1. cubic Ba$_{2}$IrMnO$_{6}$ in Fm$\bar{3}$m, cubic, neutral vacancy on the iridium sublattice ($\mathrm{V_{Ir}}$), 40-site supercell: r2SCAN-L maximum local spin moment 3.319 Bohr magnetons
2. Cu2NiSiO5 in C2/m, neutral Ni interstitial, 36-atom cell: HSEsol maximum local spin moment 1.740 Bohr magnetons
3. tetragonal Cl$_{5}$Cs$_{2}$FIr in I4mm, tetragonal, (100) slab, 3.6-Å-thick slab: r²SCAN maximum local spin moment 0.547 Bohr magnetons
4. monoclinic Bi$_{2}$F$_{8}$Fe in C2/m, monoclinic, (001) slab, 8.8-Å-thick slab: WC maximum local spin moment 3.530 Bohr magnetons
5. Na2MnSnSe4 in I-4: r2SCAN+rVV10 (remark: doubtful: it relaxed to a cell whose proportions differ from the given one's by over 8%) maximum local spin moment 4.388 Bohr magnetons
6. Sc5AlN6 in Pmmm, neutral Sc vacancy (site 3 of 3), 48-atom cell: PBEsol maximum local spin moment 0.134 Bohr magnetons
7. tetragonal Cu$_{2}$MnS$_{4}$Sb in I$\bar{4}$2m, tetragonal: HSE06 maximum local spin moment 4.316 Bohr magnetons
8. K2H2AlOF5 in Cmcm, Sn substituting for Al, 1 in 4: PBEsol (remark: doubtful: differences from other cells or methods may come from unequal k-meshes, smearings or other settings) maximum local spin moment 0.229 Bohr magnetons
9. elpasolite Cl$_{6}$Cs$_{2}$NaU: BLYP+U (remark: doubtful: the run may have ended in a false, metastable or unconverged electronic or spin state) maximum local spin moment 2.959 Bohr magnetons
10. Cl$_{6}$LiTiTl$_{2}$, (10$\bar{1}$0) thin film, ~12 Å thick, indexed on the ordered crystal's axes, outermost Cl replaced by I: r²SCAN maximum local spin moment 0.848 Bohr magnetons
11. CoO in P63mc: PBEsol+SOC (remark: not the ground state) maximum local spin moment 1.029 Bohr magnetons, largest single-atom μ$_{orb}$ (magnitude) 0.072 Bohr magnetons [measured: CoO (Fm-3m): ordered moment 3.8 μB (for Co, bulk)]
12. trigonal Br$_{6}$CoMg$_{2}$ in P$\bar{3}$1m, trigonal, two-dimensional structure, layer count 2: rev-vdW-DF2 (remark: doubtful: the run may have ended in a false, metastable or unconverged electronic or spin state) maximum local spin moment 2.405 Bohr magnetons
13. rock-salt PbSe in Fm$\bar{3}$m, cubic, gadolinium atom occupying a lead lattice site ($\mathrm{Gd_{Pb}}$), 1-in-16 replacement: HISS (remark: doubtful) maximum local spin moment 7.046 Bohr magnetons
14. orthorhombic HfO$_{8}$TiV$_{2}$ in Cmmm, orthorhombic, (100) slab, 9.7-Å-thick slab: HSE06 maximum local spin moment 0.866 Bohr magnetons
15. monoclinic Li$_{8}$O$_{16}$Se$_{3}$Te in P2, monoclinic, neutral vacancy on the lithium sublattice ($\mathrm{V_{Li}}$) (site 3 of 5), 28-site supercell: LDA (remark: doubtful: the cell, or its vacuum, may be too small for this result) maximum local spin moment 0.303 Bohr magnetons
16. Sr2FeNbO6 in P21/c: r²SCAN (remark: not the ground state) maximum local spin moment 4.068 Bohr magnetons
17. tetragonal MoO$_{5}$V in P4/n, tetragonal: HSE06 (remark: doubtful) maximum local spin moment 0.979 Bohr magnetons [measured: ordered moment 0.41 μB (for V, 2 K, neutron powder diffraction)]
18. Hf3VS2Se6 in Cm, sheet, 2 layers: HISS maximum local spin moment 1.792 Bohr magnetons
19. monoclinic F$_{4}$Ge$_{2}$O in Cc, monoclinic, neutral vacancy on the fluorine sublattice ($\mathrm{V_{F}}$) (site 1 of 4), 28-site supercell: r2SCAN+rVV10 (remark: doubtful: the result may have an error that comes from the set-up or the analysis) maximum local spin moment 0.144 Bohr magnetons
20. orthorhombic Ba$_{2}$MnTe$_{3}$ in Pnma, orthorhombic: PBEsol (remark: not the ground state) maximum local spin moment 4.204 Bohr magnetons
21. trigonal Br$_{6}$CrLiRb$_{2}$ in P$\bar{3}$m1, trigonal, (10$\bar{1}$0) slab, 12.6-Å-thick slab: HISS maximum local spin moment 3.051 Bohr magnetons
22. orthorhombic Br$_{5}$InSn$_{2}$ in Fmmm, orthorhombic, zinc atom occupying an indium lattice site ($\mathrm{Zn_{In}}$), 1-in-4 replacement: PBEsol maximum local spin moment 0.362 Bohr magnetons
23. cubic Cl$_{6}$HgMnRb$_{2}$ in Fm$\bar{3}$m, cubic, (100) slab, 10.8-Å-thick slab: HISS (remark: not the ground state) maximum local spin moment 4.603 Bohr magnetons
24. cubic CdF$_{6}$NiRb$_{2}$ in Fm$\bar{3}$m, cubic: PBEsol (remark: not the ground state) maximum local spin moment 1.664 Bohr magnetons
25. CsMnBiCl6 in P312: HISS maximum local spin moment 4.667 Bohr magnetons
26. orthorhombic NaNiO$_{2}$ in Pmmn, orthorhombic, (100) slab, 5.6-Å-thick slab: HSE12 maximum local spin moment 1.643 Bohr magnetons
27. monoclinic CrHf$_{5}$N$_{6}$ in P2/m, monoclinic: HISS maximum local spin moment 2.469 Bohr magnetons
28. orthorhombic perovskite KNbO$_{3}$, carbon atom occupying an oxygen lattice site ($\mathrm{C_{O}}$) (6-fold site), 1-in-18 replacement: r²SCAN (remark: doubtful: differences from other cells or methods may come from unequal k-meshes, smearings or other settings) maximum local spin moment 1.127 Bohr magnetons
29. beta-RbCrCl3 in C2/m, (110) surface, 12.0 Å film: GAM (remark: not the ground state) maximum local spin moment 3.796 Bohr magnetons
30. orthorhombic FeO$_{5}$Ti$_{2}$ in Cmcm, orthorhombic, (001) slab, 15.0-Å-thick slab: HLE16 maximum local spin moment 3.694 Bohr magnetons
31. CuNb$_{2}$O$_{6}$, (100) thin film, ~11 Å thick, indexed on the ordered crystal's axes, outermost O replaced by S: HISS maximum local spin moment 0.795 Bohr magnetons
32. CeRuSiH in P4/nmm: N12 maximum local spin moment 0.704 Bohr magnetons [measured: ordered moment 1.68 μB (for Ce, 1.5 K, neutron powder diffraction)]